DFT results

compound; space group; system; measured; method; result
Rh₂ZnGe; P4/mmm; -; -; MS-PBEl; E_f -0.52 eV per atom
HgSe; P3₂21; -; HgSe (F-43m): volume = 28.15 Å³/atom (diffraction); HSE06; cell volume per atom 29.5 Å³/atom
chalcopyrite CuAlSe₂; I4̄2d; +0.75% uniaxial strain along [110]; unstrained CuAlSe2 (I-42d): volume = 21.54 Å³/atom (diffraction); r2SCAN; cell volume per atom 21.7 Å³/atom
BGaAl₃As₅; Imm2; -; -; SevenNet-0 (machine-learned potential); compression modulus 67 GPa